compound & space group & case & theory & remark & result & expt. \\
\hline
CoTi & Pm-3m & on the lattice of CoFe & WC+SOC & - & mean Fermi velocity ⟨v$_{F}$⟩ 3.539 10⁵ m/s & - \\
germanium disulphide & P6$_{2}$22 & - & SevenNet-l3i5 (machine-learned potential) & - & average volume per atom 30.6 Å^3/atom & GeS2 (I-42d): volume = 22.88 Å³/atom (diffraction) \\
AgBiO$_{2}$ & P4mm & - & GGA-PBEsol & doubtful & c 3.660 Å & - \\
SnSi4Ge5 & R3m & - & GFN1-xTB (tight binding) & - & incompressibility 72 GPa & - \\
SnSi$_{5}$ & Amm2 & - & PET-MAD-S 1.6 (machine-learned potential) & - & isotropic shear modulus μ (Hill approximation) 47.38 GPa; modulus of elasticity (Hill average) 117.9 GPa & - \\
CdSnO2 & P4mm & at 3 GPa & r2SCAN+rVV10 & - & average volume per atom 15.5 Å^3/atom & - \\
MnCo$_{4}$Ni$_{3}$ & P-4m2 & (100) biaxial strain, ε = -0.8% & GGA-PBEsol & - & DOS within ~0.2 eV of E$_{F}$ 1.197 states/eV per atom; spin polarization near the Fermi level -25.14 %; largest atomic spin magnetic moment 2.635 Bohr magnetons; energy relative to the unstrained structure 1.157 meV per atom; mean in-plane stress (negative in compression) -2.121 GPa & - \\
HfZr2TiO8 & Pmm2 & - & GGA-PBE & - & ΔH$_{f}$ -3.24 eV/atom & - \\